DFT results

1. Y2BiS (space group R-3m): r²SCAN volume 26.0 Å³/atom
2. PtZn4 (space group P213): r²SCAN volume 14.5 Å³/atom
3. LaCrOS2 (space group Pnma): r²SCAN volume 17.7 Å³/atom; vs experiment: volume 17.41 Å³/atom (diffraction)
4. Ba2H3I (space group P-3m1): r²SCAN volume 23.8 Å³/atom
5. PbU2O2 (space group I4/mmm): r²SCAN volume 20.5 Å³/atom
6. ScNb2O2N3 (space group Cmcm): r²SCAN volume 13.0 Å³/atom
7. NaCaLuZn3O6 (space group P212121): r²SCAN volume 11.5 Å³/atom
8. ordered Sn0.75Ge0.25 (space group Pmn21): GGA-PBEsol volume 31.6 Å³/atom
9. YGeSbTe4 (space group Pnma): r²SCAN volume 34.1 Å³/atom
10. Ti5C4O (space group I4/m): r²SCAN volume 10.1 Å³/atom
11. YSc2Zr2N5 (space group R3m): r²SCAN volume 12.2 Å³/atom
12. WRuOs (space group Cmcm), nonmagnetic calculation: r²SCAN volume 14.5 Å³/atom
13. Ta2Nb8O7 (space group P4/mmm): r²SCAN volume 13.3 Å³/atom
14. As4S3 (space group P213): r2SCAN+rVV10 volume 27.9 Å³/atom; vs experiment: As4S3 (Pnma): volume 26.08 Å³/atom (diffraction)
15. Mn4N3 (space group I4/mmm): r²SCAN volume 10.1 Å³/atom
16. LuGaO3 (space group P63/mmc): r²SCAN volume 11.9 Å³/atom
17. Sn2GeRuS4 (space group P1): HSEsol volume 20.8 Å³/atom
18. orthorhombic copper metagermanate: r2SCAN+U+rVV10 volume 11.6 Å³/atom; vs experiment: volume 11.95 Å³/atom (diffraction)
19. RbBa4(AsO4)3 (space group P63): r2SCAN0 volume 19.0 Å³/atom
20. SrPtH4 (space group C2/c): r2SCAN+rVV10 volume 12.0 Å³/atom
21. zirconium(III) nitride (space group R-3m): r2SCAN+rVV10 volume 12.0 Å³/atom; vs experiment: ZrN (Fm-3m): volume 11.99 Å³/atom (diffraction)
22. RaThInP3 (space group Cmcm): r²SCAN volume 29.2 Å³/atom
23. SrNi2F6 (space group P-31m): r2SCAN+U volume 13.9 Å³/atom
24. Ta7Nb11Te24 (space group Pm): rev-vdW-DF2 volume 25.8 Å³/atom